compound & space group & case & functional & result & experiment \\
\hline
ordered Ga$_{0.5}$Al$_{0.5}$N & P3m1 & - & PBEsol & computed smallest valence-to-conduction band gap at the same k-point 2.814 eV & - \\
BaCuSF (barium copper sulfur fluoride) & P4/nmm & - & PBEsol & directionally averaged hole effective mass (harmonic mean) 0.874 m0; polycrystalline shear modulus in the Voigt-Reuss-Hill approximation 32.49 GPa; Young's modulus E in the Hill approximation 84.45 GPa; elastic modulus C$_{11}$ 121.6 GPa; elastic modulus C$_{12}$ 36.29 GPa & - \\
Ba2CuO2Cl & R-3m & +1.5% uniaxial strain along [0001] & AM05 & V/N 25 Å3/atom & unstrained Ba2CuO2Cl (R-3m): volume 24.99 Å³/atom (diffraction) \\
CuAl$_3$ & I4/mmm & - & PBEsol & ρ$_{ph}$(300 K) in the ab plane 4.586 μΩ·cm; c-axis ρ$_e$-ph at 300 K 5.322 μΩ·cm; total EPC strength λ 0.435; mean free path l$_e$ of conduction electrons at 300 K 13.28 nm & - \\